Formula & Symmetry & System & experiment & Functional & Remark & Result \\
\hline
BaILuO6 & #149 & - & - & TASK & doubtful & hole effective mass m_h* harmonically averaged over directions 6.172 m₀ \\
In2AgAu3Sn3 & P3m1 & +2.25% shear strain between [11-20] and [0001] & - & DFT-r2SCAN & doubtful & density of states N(E) averaged over approximately E_F ± 0.2 eV 0.288 states/eV per atom \\
GaLiPtTi & #215 & - & - & PET-OMAD-S (machine-learned potential) & - & formation energy from the elements -0.56 eV atom⁻¹ \\
InSeF & C2/m & - & - & r2SCAN+D3(BJ) & - & B_0 30 GPa \\
TaCo2Al5 & I4/mmm & at 6 GPa & - & DFT-HSE06 & - & single-crystal elastic constant C33 317.0 GPa; single-crystal elastic constant C44 137.3 GPa; Poisson's ratio (Hill) 0.210; polycrystalline P-wave velocity 7.255 km s⁻¹; transverse sound velocity v_t of the polycrystalline aggregate 4.397 km s⁻¹; elastic Debye temperature θ_D 615.8 K \\
SrInGaO4 & Imma & on the lattice of BaInGaO4 & - & DFT-PBEsol & doubtful & hole effective mass m_h* harmonically averaged over directions 3.088 m₀ \\
CoGa5U & #123 & - & volume 17.21 Å³/atom (diffraction) & PET-MAD-S 1.6 (machine-learned potential) & - & average volume per atom 16.6 Å³/atom \\
CrPZr & #62 & - & - & DFT-PBEsol & - & total magnetic moment per atom 0.00 μB/atom \\
FeIn2O6Sn & #146 & - & - & DFT-r2SCAN & - & density ρ 6.835 g cm⁻³; ⟨d_NN⟩ 2.072 Å; lattice parameter a 5.419 Å; c-axis lattice parameter 14.34 Å \\
arsenic trisulfide & #11 & - & - & SOGGA11 & - & hole effective mass m_h* harmonically averaged over directions 0.416 m₀; median optical excitation energy 2.253 eV \\
C10H22MgN4O16P4 & #2 & at 8 GPa & - & HSE06+D3(BJ) & - & theoretical minimum direct band gap 5.473 eV; hole effective mass m_h* harmonically averaged over directions 3.245 m₀ \\
niobium monosulfide & #187 & +1.5% [1-100] uniaxial strain & unstrained NbS (P-6m2): volume 15.55 Å³/atom (diffraction) & r2SCAN+D3(BJ) & - & average volume per atom 15.5 Å³/atom \\
ordered SnZn2S0.5Se2.5 & #8 & - & - & PET-MAD-S 1.6 (machine-learned potential) & without LO-TO splitting & ω_max(Γ) 314 1/cm \\
Ag2S3Ti & #36 & - & - & MS-B86bl & - & hole effective mass m_h* harmonically averaged over directions 0.691 m₀ \\
NaCu2VS4 & P-42m & - & - & DFT-r2SCAN & - & average volume per atom 24.6 Å³/atom \\
Ag2Al4CoPt & #99 & - & - & DFT-HSE06 & - & density of states N(E) averaged over approximately E_F ± 0.2 eV 0.211 states/eV per atom; spin polarization near the Fermi level -1.26 %; maximum atom-resolved spin moment 1.290 μ_B \\